First-principles data

rev-vdW-DF2 predicts that monoclinic Nb2Sn2TeS5Se2 in Cm has a volume of 24.1 Å³ per atom.
PBEsol gives trigonal Ti9In2GaN3 in P-3m1 a volume of 14.0 Å³ per atom.
PBEsol predicts that hexagonal Fe6SiGe2 in P-62m has a volume of 11.7 Å³ per atom.
HSE06 predicts that orthorhombic Sr2CeO4 in Pbam has a volume of 16.2 Å³ per atom.
PET-OMat-S (machine-learned potential) predicts that orthorhombic Ba2SiTe4 in Ama2 has a volume of 40.3 Å³ per atom.
HSEsol predicts that rhombohedral HgAlBSnO6 in R3 has a volume of 11.6 Å³ per atom.
SevenNet-l3i5 (machine-learned potential) gives IrF3 in R-3c a volume of 12.8 Å³ per atom. As measured, it has a volume of 12.13 Å³/atom (diffraction).
MACE-MPA-0 (machine-learned potential) predicts that tetragonal Ir3RhIn4 in I4/mmm has a volume of 17.1 Å³ per atom.